{"formula": "LuFrS2", "sg": "P63/mmc, hexagonal", "xc": "r²SCAN", "remark": "without LO-TO splitting", "top zone-centre optical mode [cm-1]": 286}
{"formula": "TaZrLaO6", "sg": "P-31c, trigonal", "case": "on the lattice of LaTiTaO6", "xc": "GGA-PBEsol", "remark": "without LO-TO splitting", "top zone-centre optical mode [cm-1]": 772}
{"formula": "AlCu", "sg": "P6/mmm, hexagonal", "case": "on the lattice of NiAl", "xc": "HSE", "remark": "without LO-TO splitting", "top zone-centre optical mode [cm-1]": 432}
{"formula": "BiCs2YSeS3", "sg": "Pm, monoclinic", "xc": "r²SCAN", "remark": "without LO-TO splitting", "top zone-centre optical mode [cm-1]": 249}
{"formula": "SnGaAlI6", "sg": "R3, rhombohedral", "case": "+0.5% uniaxial strain along [1-100]", "xc": "HSE06+D3(BJ)", "remark": "without LO-TO splitting", "top zone-centre optical mode [cm-1]": 385}
{"formula": "MgCdZn2", "sg": "I4/mmm", "case": "on the lattice of MgAuZn2", "xc": "r²SCAN", "remark": "without LO-TO splitting", "top zone-centre optical mode [cm-1]": 278}
{"formula": "AlMg3", "sg": "Fm-3m, cubic", "xc": "r²SCAN", "remark": "without LO-TO splitting", "top zone-centre optical mode [cm-1]": 268}
{"formula": "SnGe3STe3", "sg": "Pm", "xc": "GGA-PBEsol", "remark": "without LO-TO splitting", "top zone-centre optical mode [cm-1]": 202}
{"formula": "La2NiTe", "sg": "R-3m", "case": "on the lattice of La2PtTe", "xc": "PET-OMat-S (machine-learned potential)", "remark": "without LO-TO splitting", "top zone-centre optical mode [cm-1]": 136}
{"formula": "La2Al3Si", "sg": "Pmm2", "xc": "HISS", "remark": "without LO-TO splitting", "top zone-centre optical mode [cm-1]": 433}
{"formula": "MoB", "sg": "I41/amd", "case": "+1.5% shear strain between [110] and [001]", "xc": "GGA-PBEsol", "remark": "without LO-TO splitting", "top zone-centre optical mode [cm-1]": 674}
{"formula": "InGa3P4", "sg": "R3m", "xc": "GGA-PBEsol", "remark": "without LO-TO splitting", "top zone-centre optical mode [cm-1]": 378}
{"formula": "Sr2LiNa3O4", "sg": "Cm, monoclinic", "case": "-1% biaxial strain in the (100) plane", "xc": "GGA-PBEsol", "remark": "without LO-TO splitting", "top zone-centre optical mode [cm-1]": 473}
{"formula": "K4Na2PAs", "sg": "P-6m2", "xc": "r²SCAN", "remark": "without LO-TO splitting", "top zone-centre optical mode [cm-1]": 173}
{"formula": "AuNiCaSi2", "sg": "I-4m2, tetragonal", "xc": "GGA-PBEsol", "remark": "without LO-TO splitting", "top zone-centre optical mode [cm-1]": 411}
{"formula": "cadmium oxide (CdO)", "sg": "R3m, rhombohedral", "case": "+2% uniaxial strain along [0001], other dimensions held", "experimental value": "unstrained CdO (rocksalt, Fm-3m): highest zone-centre phonon 262 cm⁻¹ (infrared measurements)", "xc": "r²SCAN", "remark": "without LO-TO splitting", "top zone-centre optical mode [cm-1]": 455}